Within MACE-MPA-0+D3(BJ) (machine-learned potential), BaSnZr₂O₆ in Pmm2 is found to have a cell volume per atom of 15 Å³/atom.
In experiments on undoped Tl3SbS3 (R3m), the band gap is 1.78 eV (optical spectroscopy). Within r2SCAN+rVV10, a substitutional P impurity at the S site in Tl₃SbS₃ in R3m (sublattice concentration 1/12) is found to have a computed widest gap in the density of states around EF of 0.933 eV and a computed energy of the lowest unoccupied state relative to the highest occupied state of 0.053 eV.